First-principles data

According to r2SCAN meta-GGA, Gd3CuAg2O6 in C2/m, monoclinic has a volume of 17 Å³ per atom. According to HSE06 hybrid DFT, Lu2In2GaN5 in R-3m has a volume of 12 Å³ per atom. At the SG4 level, InSbO3 in R3m, rhombohedral (at 1.5 GPa) shows a volume of 15 Å³ per atom. At the PET-OMAD-S (machine-learned potential) level, CaAgP in P63/mmc, hexagonal shows a volume of 20 Å³ per atom. Measurements on CaAgP (P-62m) find a volume of 19.93 Å³/atom (diffraction). According to DFT (PBEsol), Heusler TiRu2Al has a volume of 14 Å³ per atom. According to BEEF-vdW, In3Al2AsSb4 in R3m, rhombohedral (at 4.5 GPa) has a volume of 30 Å³ per atom. At the PET-OMAD-S+D3(BJ) (machine-learned potential) level, GaAlSeS in P3m1 (-3% biaxial strain in the (0001) plane) shows a volume of 21 Å³ per atom. According to DFT (PBEsol), Zr3Ti in Pm-3m, cubic has a volume of 21 Å³ per atom. According to DFT (PBEsol), CoPtNi4 in P2/m, monoclinic (remark: doubtful: it relaxed to a cell whose proportions differ from the given one's by over 8%) has a volume of 11 Å³ per atom. According to HISS+SOC, Ba3BeN2O in P4/mmm has a volume of 20 Å³ per atom. At the HSE06 hybrid DFT level, HgZn3Se4 in P-43m, cubic shows a volume of 25 Å³ per atom. According to DFT-LDA, V3Mo3Sn2 in R32 has a volume of 15 Å³ per atom.